Within GGA-PBEsol, C15 HfZn<sub>2</sub> (biaxial ε<sub>∥</sub> = +1.6%, (001) plane) is found to have a 300 K lattice-scattering resistivity in the basal plane of 67.02 μΩ cm, a c-axis resistivity due to electron-phonon scattering at 300 K of 81.42 μΩ cm, an electron-phonon mass enhancement parameter λ of 0.796 and a mean free path of electrons at 300 K of 1.752 nm. Within GGA-PBEsol, MgZnO2 (P-4m2) (+2% biaxial strain in the (100) plane, other dimensions held) is found to have a CBM effective mass of 0.25 m₀. Within HSE, Na<sub>3</sub>ScIn<sub>2</sub>S<sub>6</sub> (C2/m, #12) (remark: doubtful: it includes the strain energy of another functional's geometry) is found to have a ΔH<sub>mix</sub> relative to NaInS<sub>2</sub> (R-3m) and NaScS<sub>2</sub> (R-3m) of 17.16 meV per atom. Within GGA-PBEsol, Ta<sub>2</sub>WCu (P4/mmm, #123) is found to have a ρ of 16.16 g cm⁻³, an average nearest-neighbor distance of 2.727 angstrom, a lattice constant a of 3.237 angstrom, a lattice parameter c of 5.975 angstrom and a mean Cu-site bond distance (CN = 8) of 2.720 angstrom. KO<sub>3</sub>Br (R3m, #160) (biaxial ε<sub>∥</sub> = +3.6%, (0001) plane) was studied in HSE06@PBE (remark: doubtful: the step to a band edge, which was taken from another method's bands, may not hold here), where its computed min. direct gap equals 5.476 eV. Within GW (G0W0 from PBE), cubic trilithium antimonide (+1.6% [110] uniaxial strain) is found to have a computed min. direct gap of 3.243 eV. Experiment gives Li3Sb (Fm-3m) a smallest direct gap of 3.1 eV (film, optical). Within GW (G0W0 from PBE), B<sub>2</sub>AsSb (P-4m2, #115) (biaxial ε<sub>∥</sub> = +2.4%, (001) plane) is found to have a computed band-gap energy of 1.00 eV. Within HSE06@PBE, β-cristobalite SiO2 (I-42d) (+3% biaxial strain in the (001) plane, other dimensions held) is found to have a computed min. direct gap of 7.487 eV. Experimentally, unstrained SiO2 (P42/mnm) has an optical gap of 8.75 eV (single crystal, 290 K, optical absorption threshold). alpha-calcium difluoride (biaxial ε<sub>∥</sub> = -2%, (001) plane) was studied in PBE+D3(BJ), where its CBM effective mass equals 0.56 m₀. Within GGA-PBEsol, W<sub>7</sub>Mo (P-4m2, #115) is found to have a 300 K lattice-scattering resistivity in the basal plane of 14.36 μΩ cm, a c-axis resistivity due to electron-phonon scattering at 300 K of 14.58 μΩ cm, an electron-phonon mass enhancement parameter λ of 0.270 and a mean free path of electrons at 300 K of 10.75 nm. WMoSi (F-43m, #216) was studied in PET-OMat-S (machine-learned potential), where its lowest optical phonon frequency at Γ (imaginary shown as negative) equals 179.3 cm⁻¹. Within PET-OMAD-S (machine-learned potential), rock-salt rubidium bromide (remark: without LO-TO splitting) is found to have a maximum zone-center phonon frequency (no LO-TO splitting) of 84 cm⁻¹. Experimentally, RbBr (Fm-3m) has a highest zone-centre phonon of 88 cm⁻¹ (film, far-infrared transmission).